First-principles data

Sc5Ag4Zn (P4/mmm) (under uniaxial strain of -1.5% in the [110] direction) was studied in PBEsol, where its V/N equals 19 Å³/atom.
CaRhAs (P213) (P = 4 GPa) was studied in LDA, where its V/N equals 20 Å³/atom.
Within LDA, cubic Laves phase lanthanum dialuminide is found to have a V/N of 21 Å³/atom.
Within PBEsol, Mn2CoPd9 (I4/mmm) (I4/mmm order with 67% unlike pairs) is found to have a V/N of 14 Å³/atom.
Within PBE, Pr2Cr12P7 (Pm) is found to have a V/N of 14 Å³/atom.
Within PBEsol, Pb4Zn3S7 (R3m) is found to have a V/N of 21 Å³/atom.
Within HSE06+D3, C2H8BrNOGe (P-1) (at 4.5 GPa) is found to have a V/N of 9 Å³/atom.
Within r2SCAN, LaLuO3 (lanthanum lutetium oxide) (P3m1) is found to have a V/N of 15 Å³/atom.
Within HSE06, KLi2InF6 (R-3) is found to have a V/N of 15 Å³/atom.
Within r2SCAN, K2Al2O2TeS (Pmm2) is found to have a V/N of 22 Å³/atom.
Within r2SCAN, ordered Zr0.5Ti0.5SnSe (P4mm) (P = 1 GPa) is found to have a V/N of 21 Å³/atom.
Within r2SCAN, kiddcreekite (Cu6SnWS8) is found to have a V/N of 20 Å³/atom.
Within rVV10, CS2 (carbon disulphide) (C2/c) is found to have a V/N of 25 Å³/atom.
Within r2SCAN+D3(BJ), C2Br4 (P21/c) (at 2 GPa) is found to have a V/N of 23 Å³/atom.
Ga2BN3 (Imm2) (P = 2.5 GPa) was studied in GAM, where its V/N equals 10 Å³/atom.
Within r2SCAN, NaAuCl4 (C2/c) is found to have a V/N of 26 Å³/atom. Experimentally, NaAuCl4 (P21/c) has a volume of 26.29 Å³/atom (diffraction).